the Ti-Al compound TiAl2 [Cmmm] (-2% biaxial strain in the (100) plane) was studied in AM05, where its average volume per atom equals 15.1 Å3/atom. Experiment gives unstrained TiAl2 (Cmmm) a volume of 16.09 Å³/atom (diffraction). Within GGA-PBEsol, Co3N (cobalt nitride) [P6322] is found to have an average volume per atom of 9.2 Å3/atom. Within PET-OMat-S (machine-learned potential), A15 Mo3Si is found to have an average volume per atom of 14.7 Å3/atom. In the lab, Mo3Si (Pm-3n) shows a volume of 14.64 Å³/atom (diffraction). Within GGA-PBEsol, Heusler Co2MnGa [Fm-3m] (+1.6% uniaxial strain along [110]) is found to have an average volume per atom of 11.2 Å3/atom. the Al-Ag-Zn compound AlAgZn [P-6m2] was studied in PET-MAD-S 1.6 (machine-learned potential), where its average volume per atom equals 16.3 Å3/atom. Within HSE12s, the Sc-Au-Ag compound ScAuAg [I4mm] is found to have an average volume per atom of 18.6 Å3/atom. Zr5ScC3 (zirconium scandium carbide) [Cm] was studied in r2SCAN+rVV10, where its average volume per atom equals 17.2 Å3/atom. SrPtGe3 (strontium platinum germanide) [Fmm2] was studied in GGA-PBEsol, where its average volume per atom equals 20.2 Å3/atom. Within mBEEF, Cs2PdS2 [Immm] is found to have an average volume per atom of 30.4 Å3/atom. AgInSnTe2Se2 [P1] was studied in HSE, where its average volume per atom equals 32.3 Å3/atom. In3Al3Sb2As4 [P3m1] (-3% biaxial strain in the (11-20) plane) was studied in MACE-MPA-0 (machine-learned potential), where its average volume per atom equals 27.6 Å3/atom. Within MS2, wurtzite CdO is found to have an average volume per atom of 16.5 Å3/atom. Experimentally, CdO (Fm-3m) has a volume of 12.95 Å³/atom (diffraction). zinc-blende ZnTe was studied in GGA-PBEsol, where its average volume per atom equals 27.9 Å3/atom. In experiments on it, the volume is 28.22 Å³/atom (diffraction). Within DFT-LDA, CaO [P63/mmc] (-0.75% biaxial strain in the (0001) plane) is found to have an average volume per atom of 12.9 Å3/atom. When unstrained CaO (Fm-3m) is measured, the volume is 13.92 Å³/atom (300 K, diffraction). Ti3RuCN3 [P4mm] was studied in r²SCAN, where its average volume per atom equals 9.7 Å3/atom. Within HSE, KNaCu2Te2 (potassium sodium copper telluride) [C2/m] is found to have an average volume per atom of 26.7 Å3/atom. Within MACE-MPA-0 (machine-learned potential), Nb4C3N [Cmmm] is found to have an average volume per atom of 11.3 Å3/atom. NbNi2Al3 [P4/mmm] was studied in GGA-PBEsol, where its average volume per atom equals 13.2 Å3/atom. MoWO6 (molybdenum tungsten oxide) [Cmm2] was studied in r2SCAN+rVV10, where its average volume per atom equals 13.9 Å3/atom. Within vdW-DF, Al2Se3 (aluminum selenide) [P3m1] is found to have an average volume per atom of 25.4 Å3/atom. In experiments on Al2Se3 (Cc), the volume is 24.63 Å³/atom (diffraction). Within GGA-PBEsol, Sc2SiO5 [I41/amd] is found to have an average volume per atom of 12.3 Å3/atom. Within HSE, the Sr-Zr-Pd compound SrZrPd2 [P4/mmm] is found to have an average volume per atom of 22.2 Å3/atom. CdSbO2F [P21/m] (+1% biaxial strain in the (100) plane) was studied in r2SCAN+D3(BJ), where its average volume per atom equals 15.4 Å3/atom. CsSnCl3 [I4/mcm] was studied in MACE-MPA-0 (machine-learned potential), where its average volume per atom equals 35.3 Å3/atom. As measured, CsSnCl3 (Pm-3m) has a volume of 33.35 Å³/atom (diffraction). Within r2SCAN+rVV10, the Mo-Rh-Al compound MoRh2Al [P4/mmm] is found to have an average volume per atom of 13.7 Å3/atom. Within r²SCAN, BaAs2 (barium arsenide) [P21/m] is found to have an average volume per atom of 29.3 Å3/atom. As measured, BaAs2 (Pc) has a volume of 28.99 Å³/atom (diffraction). Zn2Sn2As3Sb [C2] (-2.4% biaxial strain in the (001) plane) was studied in HISS, where its average volume per atom equals 25.7 Å3/atom. Within r²SCAN, the Hg-Ni compound HgNi [Pm-3m] is found to have an average volume per atom of 15.0 Å3/atom. Experiment gives HgNi (P4/mmm) a volume of 13.98 Å³/atom (diffraction). Within PET-OMAD-S (machine-learned potential), Au2CdSnSeTe3 [Cm] is found to have an average volume per atom of 31.1 Å3/atom. Within r²SCAN, Mn2CoZn [P4mm] (+0.75% biaxial strain in the (100) plane) is found to have an average volume per atom of 13.6 Å3/atom. LiSO3F [C2/m] was studied in rVV10, where its average volume per atom equals 12.7 Å3/atom. In experiments on it, the volume is 13.50 Å³/atom (diffraction). Within BEEF-vdW, Mo2Zn2C [P63/mmc] is found to have an average volume per atom of 15.0 Å3/atom.